According to Eliashberg theory (on r²SCAN's linear response, with PBEsol's spin-orbit correction), Hf2 Nb9 Tc1 (space group Pmm2) (spin-orbit: if heavy) has a coherence length without defects of 13 nm, a spread of the superconducting gap over the Fermi surface in r2SCAN, with any correction for spin-orbit coupling of 31 % and a product of λ and the phonons' mean square energy in r2SCAN, with any correction for spin-orbit coupling of 329 meV².

At the HSE06, on the structure from r²SCAN+U, of the electrons alone, at long wavelengths level, copper titanate (space group Cc) shows a refractive index of 2.336 and a birefringence of 0.233.

At the r²SCAN, Reuss's bound at 300 K level, β-manganese selenide shows a Reuss bulk modulus at 300 K by r2SCAN of 51.4 GPa.

At the r²SCAN, for the best-conducting or the mean polarisation level, PdIn (space group Pm-3m) (remark: above a zero of ε1 at 3.73 eV that is too damped to count) shows an energy of the lowest plasmon for the best-conducting or the mean polarisation of 11.57 eV.

At the r²SCAN+rVV10 level, Co1 Mo1 Te4 (space group R3m) shows a volume of 24.3 Å³ per atom.

At the r²SCAN+U level, Bi8Fe5Cr3O24 (space group P1) shows a formation energy of -1.65 eV per atom.

At the r²SCAN+rVV10 with independent particles and HSE06's gap, at long wavelengths level, VO2Cl (space group Pnma) (gap: HSE06, wavelength: 589, thickness: 500) shows a long-wave refractive index by independent particles of 2.18 and a long-wave birefringence by independent particles of 0.198.

At the r2SCAN meta-GGA level, a (01-12) slab of Bi1 O6 Ti2 Tl1 (space group R3m) shows a surface energy of 0.51 J/m².

At the r²SCAN, for the best-conducting or the mean polarisation level, Ge1 Mg1 Pt1 (space group F-43m) (remark: above a zero of ε1 at 2.92 eV that is too damped to count) shows an energy of the lowest plasmon for the best-conducting or the mean polarisation of 16.47 eV.

According to r2SCAN meta-GGA, Ir3 K1 Te8 (space group P-1) has a formation energy of -0.42 eV per atom.

At the HSE06 hybrid DFT level, Ag1 O2 Sc1 (space group P6<sub>3</sub>/mmc) shows a theoretical band gap of 3.58 eV. As measured, Ag1 O2 Sc1 (R-3m) has an optical gap of 3.8 eV (powder, diffuse reflectance).

At the r2SCAN meta-GGA level, Be1 O3 Pt1 (space group R-3c) shows a density of 8.95 g/cm³, an energy above competing phases of 115 meV/atom and a cohesive energy of 5.05 eV/atom.

At the perturbation theory (r²SCAN) level, Cu2 Hg1 S2 Si1 Te2 (space group C2) shows an electronic permittivity, as AMSET was given it of 10.9.

According to Boltzmann equation in PET-MAD, on a structure that the potential relaxed and DFT didn't, barium platinate (space group P6<sub>3</sub>cm) (temperature: 300) has a share of the lattice thermal conductivity that is tunnelling between modes at 300 K by the Boltzmann equation in a learned potential of 4.33 %, a share of the heat-carrying phonons' scattering that is by four-phonon collisions at 300 K by the Boltzmann equation in a learned potential of 5.4 %, a free path beyond which half of the heat is carried at 300 K by the Boltzmann equation in a learned potential of 28.2 nm, a lattice thermal conductivity along a at 300 K by the Boltzmann equation in a learned potential of 2.38 W/(m K), a lattice thermal conductivity along b at 300 K by the Boltzmann equation in a learned potential of 2.38 W/(m K) and a lattice thermal conductivity along c at 300 K by the Boltzmann equation in a learned potential of 26.46 W/(m K).

According to r²SCAN+U with independent particles and r²SCAN+U's gap, at 589 nm, Cr1 Fe1 O3 (space group R3c) has a birefringence at 589 nm, if that lies below the direct gap of 0.039 and a refractive index at 589 nm, if that lies below the direct gap of 2.78.

According to G₀W₀@r²SCAN, VW3 (space group Fm-3m) has a lifetime of electrons at 2 eV by G0W0 of 16.4 fs, an inelastic mean free path of electrons at 2 eV by G0W0 of 9.0 nm, an inelastic mean free path of electrons at 5 eV by G0W0 of 1.1 nm, a lifetime of holes at 2 eV by G0W0 of 10.2 fs and an inelastic mean free path of holes at 2 eV by G0W0 of 4.1 nm.